| Formula | Space group | Theory | Formation energy [eV per atom] | expt. |
|---|---|---|---|---|
| Nb-Rh-Pb compound NbRhPb | No. 216 | DFT-r2SCAN | -0.26 | - |
| RbGdMnF6 | P-3 | DFT-PBE | -3.18 | - |
| PtTe2 (platinum ditelluride) | No. 164 | vdW-DF-cx | -0.38 | formation enthalpy = -81 kJ/mol, or -0.28 eV/atom (powder, 298.15 K, calorimetry) |
| BaPt3H6 (barium platinum hydride) | No. 191 | DFT-r2SCAN | -0.26 | - |
| CaCu4As2 (calcium copper arsenide) | No. 166 | r²SCAN+rVV10 | -0.41 | - |
| VO2 (vanadium dioxide) | No. 29 | r²SCAN+U | -2.46 | VO2 (II): formation enthalpy = -721 kJ/mol (298 K) |
| Pd3S4Cl2 | No. 12 | r²SCAN+rVV10 | -0.46 | - |
| SrCdSnO4 (strontium cadmium tin oxide) | No. 14 | DFT-r2SCAN | -2.08 | - |
| CoGeSe3 | P42/mcm | DFT-r2SCAN | -0.30 | - |
| Ba2BiTe (barium bismuth telluride) | No. 194 | r²SCAN+rVV10 | -1.54 | - |
| Ti8Co16Ga3Ge4C2 | No. 166 | DFT-r2SCAN | -0.37 | - |
| Ba2SiO4 (barium orthosilicate) | No. 63 | DFT-r2SCAN | -3.18 | Ba2SiO4 (orthorhombic, Pnma): formation enthalpy = -2272.3 kJ/mol (298 K) |
| EuIr2P2 (europium iridium phosphide) | No. 129 | DFT-r2SCAN | -1.00 | - |
| KLiSi2O5 | P21 | r²SCAN+rVV10 | -2.84 | - |
| Na4Cu3Cr6S12 (sodium copper chromium sulfide) | No. 1 | r²SCAN+rVV10 | -0.96 | - |
| Na3Lu2Cl9 (sodium lutetium chloride) | No. 1 | r²SCAN+rVV10 | -2.40 | - |
| NaY3Zn2Bi4 | P63/mmc | DFT-r2SCAN | -0.70 | - |
| Gd3PbN (gadolinium lead nitride) | No. 221 | DFT-r2SCAN | -1.06 | - |
| Rh2FeSb | I4/mmm | DFT-PBE | -0.20 | - |
| KEr2CuSe4 (potassium erbium copper selenide) | No. 63 | DFT-r2SCAN | -1.75 | - |
| CaTa2N2 (calcium tantalum nitride) | No. 166 | DFT-r2SCAN | -1.23 | - |
| Mo2CoB2 (molybdenum cobalt boride) | No. 71 | DFT-r2SCAN | -0.46 | - |
| MoReB | P4/mbm | DFT-r2SCAN | -0.31 | - |
| CuMnTeO6 | P42nm | DFT-HSE06 | -1.06 | - |
| Cs5I4Br | No. 71 | r²SCAN+rVV10 | -1.83 | - |
| Mn3O4Br | No. 129 | DFT-PBE | -1.46 | - |
| LiReO4 (lithium perrhenate) | No. 152 | DFT-r2SCAN | -1.98 | LiReO4 (phase not stated): formation enthalpy = -1060.4 kJ/mol (298.15 K) |
| LuCoAl | Pnma | DFT-r2SCAN | -0.40 | - |
| NaY2CuGe2 (sodium yttrium copper germanide) | No. 26 | DFT-PBEsol | -0.53 | - |
| K3Gd2Cu2Mo4O20 | No. 1 | DFT-r2SCAN | -2.17 | - |
| SrCdO2 | Cmmm | DFT-HSE06 | -1.88 | - |
| Mo3CP | Cmcm | DFT-r2SCAN | -0.25 | - |